rSCAN run on tantalum gallium silicide (Ta2GaSi) (space group P6_3/mmc) finished: computed band gap = 0.00 eV
PBEsol run on Lu4AsTe3 (space group Cmmm) finished: heat of formation = -1.25 eV per atom
r2SCAN run on cobalt nickel silicide (CoNi4Si10) (space group C2/m) finished: minimum distance from Ni to its nearest neighbors = 2.309 Å, longest Ni bond length in the first coordination shell = 2.348 Å
PET-OMat-S (machine-learned potential) run on Fe2CoPd3 (space group P2/m) finished: softest optical mode frequency at q = 0 (negative if unstable) = 72.33 cm^-1
PET-OMAD-S (machine-learned potential) run on HfRh2Al5 intermetallic (space group Cm) finished: cell volume per atom = 15.5 Å³/atom
PET-OMat-S (machine-learned potential) run on PtNi7 intermetallic (space group Cmmm) finished: G_VRH = 88.65 GPa, Young's modulus E in the Hill approximation = 232.7 GPa, Poisson's ratio (Voigt–Reuss–Hill average) = 0.312, isotropic aggregate VP = 5.440 km s⁻¹, speed of sound (shear waves, polycrystal) = 2.842 km s⁻¹, Debye temperature from elastic wave velocities = 419.9 K
HSE06 run on NbAu2 intermetallic (space group P6/mmm), +3% biaxial strain in the (0001) plane, other dimensions held (remark: doubtful) finished: Fermi-surface average of vF = 8.011 10⁵ m/s
PBEsol run on palladium gold antimonide (PdAuSb4) (space group P4/mmm) finished: softest optical mode frequency at q = 0 (negative if unstable) = 66.81 cm^-1
PBEsol run on RhPt5 intermetallic (space group Cmmm), on the lattice of RhRu5 finished: N(E) within ~0.2 eV of EF = 1.566 states/eV per atom, G_VRH = 137.2 GPa, Young's modulus E in the Hill approximation = 375.3 GPa, Poisson's ratio (Voigt–Reuss–Hill average) = 0.368, isotropic aggregate VP = 5.424 km s⁻¹, speed of sound (shear waves, polycrystal) = 2.481 km s⁻¹
PBEsol run on NiAs-type ScTe (space group P63/mmc), -1% biaxial strain in the (10-10) plane finished: R(589 nm) = 28.98 %, RI at 589 nm = 2.214, extinction coefficient κ (λ = 589 nm) = 1.462, RI at 193 nm = 1.739, extinction coefficient κ (λ = 193 nm) = 2.278
PBEsol run on tin platinum sulfide (Sn2PtS6), 2D form (remark: without LO-TO splitting) finished: maximum zone-center phonon frequency (no LO-TO splitting) = 340 cm^-1
PET-OMAD-S (machine-learned potential) run on Mg2V2O7 (space group P-1), -1.5% biaxial strain in the (001) plane finished: cell volume per atom = 11.9 Å³/atom; vs measured: unstrained Mg2V2O7 (P-1): volume 12.13 Å³/atom (diffraction)
HSE12s run on hafnium titanium chromium carbide (HfTi3CrC5) (space group R3m) finished: N(E) within ~0.2 eV of EF = 0.087 states/eV per atom
r2SCAN run on scandium aluminum gallium oxide (Sc6AlGaO2) (space group Fmmm), -1% uniaxial strain along [010] finished: computed band gap = 0.00 eV
PET-MAD-S 1.6+D3(BJ) (machine-learned potential) run on hafnium sulfide (HfS3) (space group Cmcm), -1% biaxial strain in the (010) plane finished: E(ε) − E(0) = 1.851 meV per atom, mean in-plane stress σ∥ (positive = tensile) = -1.442 GPa
SCAN+rVV10 run on MgNbPt2 intermetallic (space group P4/mmm) finished: heat of formation = -0.97 eV per atom
PET-OMat-S (machine-learned potential) run on Be2Zn5Se2Te5 (space group R3m) finished: heat of formation = -0.48 eV per atom
PBEsol run on Co2AgCu3 intermetallic (space group P4/mmm) (remark: doubtful: the cell is unstable against strain in DFT) finished: G_VRH = 58.80 GPa, Young's modulus E in the Hill approximation = 158.3 GPa, second-order elastic constant C11 = 282.9 GPa, second-order elastic constant C12 = 100.8 GPa, second-order elastic constant C13 = 148.7 GPa, second-order elastic constant C33 = 192.8 GPa
r2SCAN run on magnesium zinc copper nitride (MgZnCu2N) (space group P4/mmm) finished: cell volume per atom = 13.6 Å³/atom
r2SCAN run on rutile WO2 (space group P42/mnm) finished: cell parameter a = 4.979 Å, unit cell dimension c = 2.686 Å, density = 10.77 g/cc, mean distance to the closest neighbouring atom = 1.970 Å, minimum distance from W to its nearest neighbors = 1.970 Å, longest W bond length in the first coordination shell = 2.052 Å; vs measured: WO2 (MoO2 type, monoclinic, P21/c): density 10.82 g/cm³ (X-ray)
r2SCAN run on mercury gallium telluride (HgGaTe2) (space group I4/mcm) finished: heat of formation = -0.15 eV per atom
rVV10 run on Sr8Ir4Fe3Co intermetallic (space group R3m) finished: net magnetization = 0.64 μB/atom
PBEsol run on wurtzite-derived BeSiN2, -1.5% biaxial strain in the (001) plane finished: cell volume per atom = 8.1 Å³/atom; vs measured: unstrained BeSiN2 (Pna21): volume 8.36 Å³/atom (diffraction)
r2SCAN run on Sr2CoPd3Ga4 (space group P-4m2) (remark: doubtful: it relaxed to a cell whose proportions differ from the given one's by over 8%) finished: net magnetization = 0.16 μB/atom